DFT results

[PBEsol] GaAl2N3 (space group I-4m2), +1.6% uniaxial strain along [100]: elastic strain energy = 2.433 meV atom⁻¹, uniaxial stress (+ tensile, − compressive) = 4.563 GPa
[MS-PBEl] HfCuNiAl (space group F4̄3m), constrained to the HfPdNiAl lattice: mean density of states in a window of roughly ±0.2 eV centred on EF = 0.462 states/eV per atom, Fermi-surface average of vF = 4.270 10⁵ m/s, maximum spin magnetic moment on a single atom = 0.000 Bohr magnetons
[HSEsol+SOC] Ta₃Te (space group Pm3̄n): calculated band-gap energy = 0.0 eV
[PBEsol] HgBe₅S₃Se₃ (space group P3m1): average volume per atom = 17 Å³ per atom
[HSE06] HgScAu2Si2 (space group P-6m2): formation enthalpy = -0.3 eV atom⁻¹
[HSE06] BaMgBiF (space group P4/nmm), -2% (001) biaxial strain: calculated band-gap energy = 1.5 eV; vs expt.: unstrained BaMgBiF (LaOAgS-type (1111) tetragonal, P4/nmm): band gap = 0.9 eV (powder, diffuse reflectance)
[rVV10] β-As₂Te₃ (space group R3̄m), uniaxial [0001] strain of -3%: elastic strain energy = 2.902 meV atom⁻¹, uniaxial stress (+ tensile, − compressive) = -1.075 GPa
[BEEF-vdW] Y₃InO (space group Pm3̄m): Poisson's ratio (Hill) = 0.260, polycrystalline longitudinal elastic wave velocity vl = 4.883 km s⁻¹, transverse wave speed cT in a polycrystalline solid = 2.781 km s⁻¹, elastic Debye temperature θD = 327.9 K
[PET-MAD-S 1.6 (machine-learned potential)] NaLi₂BrI₂ (space group I4/mmm): average volume per atom = 27 Å³ per atom
[r2SCAN] Ru (space group Cmcm): length of lattice vector a = 2.704 Å, b lattice parameter = 4.681 Å, c = 4.263 Å, crystal density = 12.44 g cm⁻³, average distance from each atom to its closest neighbor = 2.640 Å, mean bond length at the Ru site for 12-fold coordination = 2.673 Å; vs expt.: Ru (hexagonal, P63/mmc): density = 12.3 g/cm³ (298 K)
[r2SCAN] TiTa₄Mo (space group C2/m), uniaxial [100] strain of -0.75%: longest Mo–neighbour distance in the first coordination sphere = 2.819 Å, mean lateral strain ε_lat = 0.280 %
[r²SCAN+D3(BJ)] IO₂F (space group Cc), +3% (010) biaxial strain (remark: doubtful: it relaxed to a cell whose proportions differ from the given one's by over 8%): average volume per atom = 16 Å³ per atom
[TM] VMnAl (space group I4mm): mean density of states in a window of roughly ±0.2 eV centred on EF = 0.933 states/eV per atom, Fermi-surface average of vF = 2.324 10⁵ m/s
[AM05] Sn3PbS3Se (space group Cm) (remark: doubtful: the cell and its end members may not have kept one structure): ΔH_mix relative to Pb₄S₃Se (C2/m) and Sn₄S₃Se (C2/m) = 2.288 meV atom⁻¹
[r2SCAN] BaNiSn₂Ge (space group I4mm), constrained to the SrNiSn₂Ge lattice: c-axis resistivity–mean free path product = 25.27 10⁻¹⁶ Ω m²
[r2SCAN] Mg₃Ir₂ZnSi₂ (space group P3m1): length of lattice vector a = 4.133 Å, c = 8.670 Å, crystal density = 7.494 g cm⁻³, average distance from each atom to its closest neighbor = 2.569 Å